Simulation summary

Formula  Space group  Case  Method  Remark  Result  experiment
WSeS  No. 164  -  rev-vdW-DF2  -  calculated direct gap Eg,dir 0.818 eV  WSeS (alloy, P63/mmc): optical gap = 1.77 eV (1 layer, micro-photoluminescence peak)
Au4NF  No. 215  -  PW91  -  lowest q = 0 optical phonon frequency ν_opt (minus sign if imaginary) 20.23 1/cm  -
Sn3Ge3Si2  No. 156  -0.5% isotropic strain within the (11-20) plane  GGA-PBEsol  -  DOS within ~0.2 eV of EF 0.078 states/eV per atom; energy difference ΔE with respect to the unstrained lattice 0.576 meV atom⁻¹; mean in-plane stress (negative in compression) -0.622 GPa  -
Pd4SiGe3  I4mm  -1.6% uniaxial strain along [100]  MACE-MPA-0 (machine-learned potential)  -  volume per atom 15.4 Å³ per atom  -
ZnMg5O6  No. 123  -  PBE+U+D3(BJ)  -  bulk modulus B 162 GPa  -
β-Fe2PO5  No. 141  -1% [110] uniaxial strain  r²SCAN  -  c-axis lattice parameter 12.53 Å; density 4.164 g/cm3; average nearest-neighbor distance 1.722 Å; shortest Fe–neighbor distance in the first coordination shell 2.042 Å; maximum first-shell Fe–neighbour separation r_max 2.068 Å; mean lateral strain ε_lat 0.356 %  unstrained Fe2PO5 (α, Pnma): density = 4.039 g/cm³ (single crystal); unstrained Fe2PO5 (I41/amd): a = 5.342, c = 12.485 Å (17 K, diffraction)
HgCd7Se8  No. 156  -  GGA-PBE  -  volume per atom 30.2 Å³ per atom  -
HgCd5S6  No. 156  -  GLLB-SC  -  harmonic mean of the directional hole effective masses 0.418 m_e  -
Pb2NaRbBr6  No. 123  -  DFT-LDA  -  density 4.371 g/cm3; average nearest-neighbor distance 3.112 Å; lattice parameter along the a axis 5.744 Å; c-axis lattice parameter 11.54 Å; mean distance d_avg of the 2 nearest atoms from the Br site 2.876 Å  -
Sc2InN3  Immm  -  GGA-PBE  -  bulk modulus B 184 GPa  -
Pt2SnZrS8  No. 12  -  PET-OMat-S (machine-learned potential)  -  volume per atom 22.3 Å³ per atom  -
Zn7S5Se2  No. 119  -  Stillinger-Weber (force field)  -  volume per atom 20.7 Å³ per atom  -
PbCNi3  No. 221  at the lattice parameters of MgCNi3  GGA-PBEsol  -  net magnetic moment μ 0.00 μB per atom  -
NiPtGe2  No. 26  -  r²SCAN  -  volume per atom 14.8 Å³ per atom  -
TiHfSrBaO6  No. 216  -  GGA-PBEsol  doubtful  total (electronic + ionic) dielectric constant 96.7  -
gamma-CuCl  -  -  SevenNet-0 (machine-learned potential)  -  shear modulus (VRH average) 12.04 GPa; Young's modulus (Voigt–Reuss–Hill average) 33.90 GPa; stiffness matrix element C11 69.98 GPa; stiffness matrix element C12 56.55 GPa; stiffness matrix element C44 17.80 GPa; νH 0.407  shear modulus = 8.78 GPa (zincblende, Hill average from single-crystal stiffnesses, ultrasonic pulse), Young's modulus = 24.8 GPa, C11 = 45.4 GPa (sphalerite), C12 = 36.3 GPa (single crystal, 300 K), C44 = 14.5 GPa (sphalerite, 300 K), Poisson's ratio = 0.396 (zincblende, Hill average from single-crystal stiffnesses, ultrasonic pulse)